Calculations on CuHg2InTe4 (Cm) (+1.2% biaxial strain in the (010) plane) with vdW-DF yield an energy difference ΔE with respect to the unstrained lattice of 1.945 meV atom⁻¹ and an average in-plane stress (σxx + σyy)/2 (tensile > 0) of 0.651 GPa.
Calculations on rutile niobium dioxide with MACE-MPA-0 (machine-learned potential) yield a min. optical phonon freq. at Γ (imag. as negative) of 98.80 cm-1.
With SCAN+rVV10, we obtain for hexagonal SnRh3 (P63/mmc, hexagonal) (remark: doubtful: it includes the strain energy of another functional's geometry) an E_f of -0.2 eV atom⁻¹.
Calculations on trigonal Ti2ZrSSe5 (P3m1, trigonal) (same cell size and shape as ZrSn2SSe5) with rVV10 yield a min. optical phonon freq. at Γ (imag. as negative) of -72.87 cm-1.
With PBEsol+SOC, we obtain for hexagonal VZrP (P-62m, hexagonal) a net magnetization of 0.3 Bohr magnetons per atom.
Calculations on rhombohedral cesium lead bromide (R-3c, rhombohedral) ((0001) in-plane biaxial strain of +3%, no out-of-plane cell relaxation) with DFT (PBEsol) yield an energy difference ΔE with respect to the unstrained lattice of 10.84 meV atom⁻¹ and an average in-plane stress (σxx + σyy)/2 (tensile > 0) of 1.355 GPa.
With DFT (PBEsol), we obtain for orthorhombic ordered Si0.5Ge0.5 (Imm2, orthorhombic) (remark: without LO-TO splitting) an ω_max(Γ) of 478 cm-1. Experimentally, Si0.5Ge0.5 (diamond-type random alloy, Fd-3m) has a highest zone-centre phonon of 490 cm⁻¹ (film, 300 K, Raman scattering).
Calculations on Rb6Au4BrCl (I4/mmm) with DFT (PBEsol) yield an E_f of -0.7 eV atom⁻¹.
Calculations on rhombohedral ordered CaTe0.25Se0.75 (R-3m, rhombohedral) with RS-DDH+SOC yield a calculated Eg of 2.4 eV.
Calculations on tetragonal Cu3ZrS4 (I-42m, tetragonal) with PET-MAD-S 1.6 (machine-learned potential) yield a min. optical phonon freq. at Γ (imag. as negative) of 66.21 cm-1.
Calculations on tetragonal magnesium germanium phosphide (I-42d, tetragonal) with DFT (PBEsol) yield an elastic constant C44 of 44.75 GPa, a Poisson's ratio νH in the Hill approximation of 0.308, a longitudinal wave velocity of the polycrystalline aggregate of 6.024 km/s, a transverse wave speed cT in a polycrystalline solid of 3.174 km/s and a Debye characteristic temperature from elastic data of 377.6 K.
Calculations on ScAlN2 (P3m1) (at 7.5 GPa) with r2SCAN meta-GGA yield a V/N of 12 Å³/atom.
Calculations on monoclinic Ta4Ti2N3 (Cm, monoclinic) with mBEEF yield a DOS within ~0.2 eV of EF of 0.308 states/eV per atom.
Calculations on brownmillerite In2Sr2O5 (Ima2, orthorhombic) (uniaxial [001] strain of +1%) with r2SCAN meta-GGA (remark: without LO-TO splitting) yield an ω_max(Γ) of 679 cm-1.
Calculations on tetragonal Cu8Ag (I4/mmm, tetragonal) with HSE06 hybrid DFT yield a DOS within ~0.2 eV of EF of 0.236 states/eV per atom.
With GW (G0W0 from PBE), we obtain for orthorhombic Ti2Mg2SrO7 (Imm2, orthorhombic) a calculated Eg of 4.1 eV.